Simulation summary

- rock-salt MnO (Fm-3m): MACE-MPA-0 (machine-learned potential) (remark: not the ground state) volume 11.7 Å³ per atom; vs experiment: volume = 11.02 Å³/atom (diffraction)
- ordered SnS1.5Se0.5 (Cm): PBE+D3(BJ) volume 23.3 Å³ per atom
- Hg3Zn2CdS3Se3 (P31m): Stillinger-Weber (force field) volume 24.8 Å³ per atom
- SnSi2Ge3 (Imm2): SevenNet-l3i5 (machine-learned potential) volume 24.0 Å³ per atom
- rock-salt sodium fluoride: GGA-PBEsol volume 12.4 Å³ per atom; vs experiment: volume = 12.49 Å³/atom (341 K, diffraction)
- Al2InGa3P6 (Cm): PET-MAD-S 1.6 (machine-learned potential) volume 21.4 Å³ per atom
- YSc2AlN4 (Pmm2): r²SCAN volume 11.6 Å³ per atom
- ordered Ga1.5Al0.5NP (Cm): r²SCAN volume 15.3 Å³ per atom
- rock-salt AlAs (Fm-3m): r2SCAN+D3(BJ) volume 18.0 Å³ per atom; vs experiment: AlAs (F-43m): volume = 22.67 Å³/atom (diffraction)
- Sc2AlN3 (Immm): r²SCAN volume 10.4 Å³ per atom
- Na2Li2Se3S (P3m1): GGA-PBE volume 22.2 Å³ per atom
- Mg2CdO3 (P-3m1): LDA volume 10.2 Å³ per atom
- TiGaO3 (R3c): GGA-PBEsol volume 10.2 Å³ per atom
- Cd2AsCl (P3m1): GGA-PBE volume 30.8 Å³ per atom
- K2NaTaNb2O9 (Pm): MACE-MPA-0+D3(BJ) (machine-learned potential) volume 13.0 Å³ per atom
- niobium monophosphide (I41md): PET-OMAD-S (machine-learned potential) volume 15.6 Å³ per atom